DFT results

Within r2SCAN, the (021) surface of Fe6Ge5 (C2/m) is found to have a WF of 4.70 eV.
Within PBEsol+DMFT at 600 K with a fixed double counting, paramagnetic, orthorhombic B2FeMn (Pmc2_1) is found to have a paramagnetic DMFT band gap of 0.0 eV, a ratio of the DMFT effective mass to the band mass of 2.97, a DMFT-calculated electronic heat capacity coefficient per f.u. of 41.2 mJ/(mol K²), a largest single-axis instantaneous local moment from dynamical mean-field theory of 2.35 Bohr magnetons and a DMFT local moment m_loc on long timescales of 1.46 Bohr magnetons.
CuBC4N4 (P-43m) was studied in r2SCAN, where its net magnetization equals 0.00 Bohr magnetons per atom.
an orthorhombic NY3Zn(101) slab (Pnma) was studied in r2SCAN, where its E_surf equals 1.26 J/m^2.
Within the RPA on formation and cohesion (on r²SCAN's orbitals), mohite (dicopper tin trisulfide) is found to have a RPA cohesive energy of 3.44 eV atom⁻¹.
a hexagonal Cu2Ta(10-11) slab (P6/mmm) was studied in r2SCAN, where its E_surf equals 2.32 J/m^2.
cubic W7Zr (Im-3m) was studied in PBEsol+DMFT at 600 K with a fixed double counting, where its smaller of the magnetic-ion shares of the valence and conduction band edge states in DMFT, taken as 0 when no gap exists or a wide band sets it equals 0.00 %.
TiCoSi (P-62m) was studied in r2SCAN, where its net magnetization equals 0.00 Bohr magnetons per atom.
Within r²SCAN+U, orthorhombic AgFeO6Pb2Sr2 (Pnc2) is found to have a cell volume per atom of 16.1 A^3/atom.
NbZn2Ga (P4/mmm) was studied in r2SCAN, where its crystal density equals 8.14 g/cm³, its formation energy with respect to competing phases equals -24 meV per atom, its cohesive energy per atom equals 3.37 eV atom⁻¹ and its electronic DOS g(E_F) equals 0.20 per eV per atom.
Os2Si3 (P-4c2) was studied in derived from DFT (r²SCAN), where its starting DFT (r2SCAN) gap for G0W0 equals 0.84 eV.
Within r2SCAN, a monoclinic CaPRbS4(010) slab (P2_1/m) is found to have an E_surf of 0.21 J/m^2.
triclinic O8SnV3 (P1) was studied in r²SCAN+U, where its net magnetization equals 0.25 Bohr magnetons per atom.
cubic Fe15Pt (Pm-3m) was studied in r2SCAN, where its maximum local magnetic moment equals 2.87 Bohr magnetons, its volume magnetization μ_0M equals 2.47 T, its magnitude of the spin polarisation P at the Fermi energy equals 65 % and its energy of the lowest non-ferromagnetic order relative to the ferromagnetic state equals 171 meV per magnetic atom.
Within the RPA on a second structure type (on r²SCAN's orbitals), wurtzite ZnS (P63mc) is found to have a relative energy ΔE of the NaCl-type structure (RPA) of 293 meV per atom.
Within r²SCAN+U, Na2O (Fm-3m) (no spin) is found to have a cell volume per atom of 13.8 A^3/atom. Experiment gives Na2O (Fm-3m) a volume of 14.25 Å³/atom (diffraction).
NaCl-type strontium monotelluride was studied in r²SCAN+rVV10, where its crystal density equals 4.83 g/cm³, its formation energy with respect to competing phases equals -338 meV per atom and its cohesive energy per atom equals 4.26 eV atom⁻¹. Experiment gives it a density of 4.83 g/cm³ (rock-salt) and a cohesive energy of 165 kcal/mol, or 3.58 eV per atom.
Within r2SCAN, a triclinic Ag2F5(1-11) slab (P-1) (remark: may be polar) is found to have an E_surf of 0.40 J/m^2.
Within r²SCAN+U, triclinic Ca3O25V10 (P1) (remark: the magnetic order is undecided) is found to have a net magnetization of 0.16 Bohr magnetons per atom.
magnesium aluminium oxide spinel (Fd-3m) was studied in diffusion Monte Carlo on cohesion (with LDA's fixed nodes), where its E_coh (DMC) equals 6.11 eV atom⁻¹. In the lab, MgAl2O4 (Fd-3m) shows a cohesive energy of 6.101 eV per atom.
trigonal Fe4MnTi (P-3m1) was studied in r2SCAN, where its maximum local magnetic moment equals 3.15 Bohr magnetons, its volume magnetization μ_0M equals 1.79 T, its magnitude of the spin polarisation P at the Fermi energy equals 55 % and its energy of the lowest non-ferromagnetic order relative to the ferromagnetic state equals 97 meV per magnetic atom.
rhombohedral AlFe3Ho2 (R-3m) was studied in r2SCAN (remark: 4f moments left out), where its maximum local magnetic moment equals 2.52 Bohr magnetons, its volume magnetization μ_0M equals 0.00 T, its magnitude of the spin polarisation P at the Fermi energy equals 0.00 % and its energy of the lowest non-ferromagnetic order relative to the ferromagnetic state equals -91 meV per magnetic atom.
half-Heusler PdSnTi was studied in r2SCAN, where its E_f equals -0.63 eV atom⁻¹.
Within r²SCAN+U+rVV10, monoclinic Cu3F7Na (C2/c) is found to have a shear modulus of elasticity of 32 GPa and a Young's modulus E of 84 GPa.
MgGa (I41/a) (species: N2, one step: N2) was studied in PBEsol, where its energy release (−ΔE) on reactive uptake of N2 equals 3.38 eV per molecule and its relative mass taken up as N2 in the first step equals 5.0 %.
a monoclinic HfMo2Nb6(10-3) slab (C2/m) was studied in r2SCAN, where its E_surf equals 2.55 J/m^2.
Within r2SCAN, cubic F8PaTl3 (Pm-3m) (gap: HSE06, wavelength: 589, thickness: 500) is found to have a computed Kane energy at the minimum direct band gap of 0.98 eV.
tetragonal FePt2Ti (P4/mmm) was studied in r2SCAN, where its cell volume per atom equals 14.4 A^3/atom.
a tetragonal BaInPd2Sn(100) slab (P4/nmm) was studied in r2SCAN (remark: perhaps lowered by a distortion), where its E_surf equals 0.75 J/m^2.
Within r2SCAN, a rhombohedral Cd3InY4(11-20) slab (R-3m) is found to have an E_surf of 1.06 J/m^2.
triclinic Ba2O9P2Te (P-1) was studied in diffusion Monte Carlo on cohesion (with LDA's fixed nodes, against r²SCAN+rVV10), where its change in cohesive energy on going from DFT to diffusion QMC equals -0.26 eV atom⁻¹.
monoclinic Fe7Li4O12 (P2_1) was studied in r²SCAN+U, where its shear modulus of elasticity equals 81 GPa and its Young's modulus E equals 204 GPa.